Computed values

DFT (r2SCAN) gives Ta6MoN7 (P-62m) a mean atomic volume of 11.3 Å³ per atom.
DFT (r2SCAN) predicts that Zr<sub>2</sub>Ti<sub>2</sub>C<sub>3</sub>As (P6<sub>3</sub>/mmc, No. 194) has a mean atomic volume of 13.2 Å³ per atom.
r2SCAN+rVV10 predicts that Sn<sub>2</sub>O<sub>3</sub> (tin sesquioxide) (Pca2<sub>1</sub>, No. 29) has a mean atomic volume of 14.8 Å³ per atom.
DFT (r2SCAN) gives Na<sub>2</sub>ThMoO<sub>6</sub> (Cmc2<sub>1</sub>, No. 36) a mean atomic volume of 15.0 Å³ per atom.
r2SCANh predicts that Ca2BeSb2 (I-42d) has a mean atomic volume of 26.1 Å³ per atom.
r2SCAN+D4 predicts that Ti<sub>2</sub>Sb<sub>3</sub>Se<sub>2</sub>S<sub>2</sub> (P-1, No. 2) has a mean atomic volume of 25.4 Å³ per atom.
r2SCAN+rVV10 gives ordered Na<sub>0.5</sub>Li<sub>0.5</sub>BiSe<sub>2</sub> (R3m, No. 160) a mean atomic volume of 26.4 Å³ per atom.
DFT (r2SCAN) predicts that Tl<sub>4</sub>BeAl<sub>4</sub>Si<sub>2</sub>S<sub>13</sub> (I-4c2, No. 120) has a mean atomic volume of 26.2 Å³ per atom.
r2SCAN+U gives Cu<sub>5</sub>PdGe<sub>5</sub>O<sub>14</sub>(CO<sub>4</sub>) (P1, No. 1) a mean atomic volume of 16.1 Å³ per atom.
hybrid DFT (HSE06) predicts that GeSeCl<sub>2</sub> (Pna2<sub>1</sub>, No. 33) has a mean atomic volume of 37.3 Å³ per atom.
DFT (r2SCAN) gives Be<sub>2</sub>GaSi<sub>2</sub>N<sub>5</sub> (P2<sub>1</sub>, No. 4) a mean atomic volume of 8.9 Å³ per atom.
DFT (r2SCAN) gives Ti2Mo2Tc (R-3m) a mean atomic volume of 15.4 Å³ per atom.
r2SCAN+rVV10 gives Ce<sub>4</sub>Ni<sub>3</sub>N<sub>7</sub> (Immm, No. 71) a mean atomic volume of 12.4 Å³ per atom.
DFT (r2SCAN) gives Co<sub>3</sub>RuPd<sub>2</sub> (P-3m1, No. 164) a mean atomic volume of 12.8 Å³ per atom.
DFT (r2SCAN) gives amblygonite (LiAl(PO<sub>4</sub>)F) a mean atomic volume of 9.9 Å³ per atom.
r2SCAN+U predicts that HgCrO4 (Pmn21) has a mean atomic volume of 14.7 Å³ per atom.
DFT (r2SCAN) predicts that Zr3NS4 (R-3m) has a mean atomic volume of 20.1 Å³ per atom.
r2SCAN0 gives Ca<sub>7</sub>Mg<sub>16</sub>BeF<sub>48</sub> (Pm, No. 6) a mean atomic volume of 12.8 Å³ per atom.
r2SCAN+U gives CuTa12Mo11O48 (P1) a mean atomic volume of 11.9 Å³ per atom.
HSE06+D3 predicts that CsKLiCuTe2 (P-4m2) has a mean atomic volume of 28.1 Å³ per atom.
DFT (PBEsol) predicts that Ca<sub>3</sub>InTe<sub>4</sub> (Pm-3m, No. 221) has a mean atomic volume of 30.9 Å³ per atom.
DFT (r2SCAN) predicts that GaZr<sub>2</sub>SiTe<sub>2</sub> (P-4m2, No. 115) has a mean atomic volume of 23.5 Å³ per atom.
r2SCAN+rVV10 predicts that Ag2GeS3 (Cc) has a mean atomic volume of 21.0 Å³ per atom. When Ag2GeS3 (Cmc21) is measured, the volume is 22.06 Å³/atom (diffraction).
DFT (r2SCAN) predicts that Rb<sub>4</sub>NaTiWO<sub>3</sub>F<sub>9</sub> (Pm, No. 6) has a mean atomic volume of 16.6 Å³ per atom.
hybrid DFT (HSE06) predicts that ZnMnO<sub>2</sub> (I-42d, No. 122) has a mean atomic volume of 12.6 Å³ per atom.
hybrid DFT (HSE06) gives ordered NaBa<sub>1.5</sub>Sr<sub>1.5</sub>CaB<sub>3</sub>N<sub>6</sub> (P-1, No. 2) a mean atomic volume of 15.9 Å³ per atom.
DFT (r2SCAN) gives GeS (germanium monosulfide) (Pmc2<sub>1</sub>, No. 26) a mean atomic volume of 23.0 Å³ per atom. In experiments on GeS (Pnma), the volume is 20.54 Å³/atom (diffraction).
DFT (r2SCAN) predicts that Zn5Te4Se (I-4) has a mean atomic volume of 27.3 Å³ per atom.
r2SCAN+rVV10 predicts that W5N6 (P63/mcm) has a mean atomic volume of 10.4 Å³ per atom.
r2SCANh predicts that SrLa3Al4O12 (P4/mmm) has a mean atomic volume of 10.8 Å³ per atom.
r2SCAN+rVV10 gives ordered PtTe<sub>1.5</sub>S<sub>0.5</sub> (P-3m1, No. 164) a mean atomic volume of 23.3 Å³ per atom.
r2SCAN+rVV10 gives Pb<sub>7</sub>HTe<sub>7</sub> (P1, No. 1) a mean atomic volume of 32.6 Å³ per atom.